DFT results

According to optPBE-vdW, AgYZn4 [P6/mmm, #191] has a calculated band gap Eg of 0.00 eV.
According to DD-r2SCANH, CaAl2S4 [R-3m, #166] has a calculated band gap Eg of 3.67 eV. When CaAl2S4 (Fddd) is measured, the optical gap is 4.83 eV (at 13 K, by optical absorption, on a single crystal).
At the GGA-PBEsol level, ordered IrPTe0.5S0.5 [P2_1, #4] shows a calculated band gap Eg of 0.83 eV.
At the PBEsol0 level, SnS2 [R-3m, #166] (+1.5% uniaxial strain parallel to [1-100]) shows a calculated band gap Eg of 2.75 eV. Measurements on unstrained SnS2 (2H polytype, hexagonal layered, P-3m1) find a band gap of 2.25 eV (single crystal, 300 K, FTIR optical absorption).
According to B3PW91, Al2BAs3 [P3m1, #156] (biaxial ε∥ = +2%, (0001) plane) has a calculated band gap Eg of 1.44 eV.
According to HISS, KYS2 [P-3m1] has a calculated band gap Eg of 3.92 eV. Experimentally, KYS2 (R-3m) has a band gap of 4.01 eV (doped, band edge in photoluminescence excitation).
According to HSE, Cu3N [Pm-3m] (+2.25% biaxial strain in the (001) plane) has a calculated band gap Eg of 1.09 eV. In the lab, unstrained Cu3N (anti-ReO3, Pm-3m) shows an optical gap of 1.92 eV (UV-vis absorption).
At the DFT-LDA level, W4CuGa [I422, #97] shows a calculated band gap Eg of 0.00 eV.
At the WC level, BaCdO2 [P3_121, #152] shows a calculated band gap Eg of 1.68 eV.
At the mBEEF level, Sb2SO6 [C2/c, #15] shows a calculated band gap Eg of 3.60 eV.
According to DFT-LDA, TiTaMo3 [Fmm2] has a calculated band gap Eg of 0.00 eV.
At the HSE level, Hf2Co [I4/mcm, #140] shows a calculated band gap Eg of 0.00 eV. As measured, Hf2Co (E9_3, Fd-3m) has a band gap of 0 eV (a metal, no gap).
According to rVV10, MgSnO2 [I4mm, #107] (biaxial ε∥ = +1%, (100) plane) has a calculated band gap Eg of 1.72 eV.
At the HSE level, SrMgZn2F8 [Cmmm] shows a calculated band gap Eg of 7.25 eV.
At the HSE level, ZrNbSe4 [I-4m2] (-1% uniaxial strain along [001]) shows a calculated band gap Eg of 0.00 eV.
According to DFT-LDA, Ga5N3As2 [R3m] (+1% biaxial strain in the (10-10) plane) has a calculated band gap Eg of 0.00 eV.